## simple cubic tin
GGA-PBEsol results
volume per atom: 28.0 A^3/atom
measured: Sn (I41/amd): volume 27.05 Å³/atom (diffraction)

## SrFeB₃O₇ in Cmme, #67
PBE+U results
maximum atom-resolved spin moment: 4.290 Bohr magnetons

## PrNi₂C₂ (praseodymium nickel carbide) in Fddd, #70
GGA-PBE results
volume per atom: 12.2 A^3/atom

## AgCdVO₄ (silver cadmium vanadium oxide) in Pnma, #62, uniaxial strain ε = -2.4% along [001]
GGA-PBE results
volume per atom: 13.9 A^3/atom
measured: unstrained AgCdVO4 (Pnma): volume 13.29 Å³/atom (diffraction)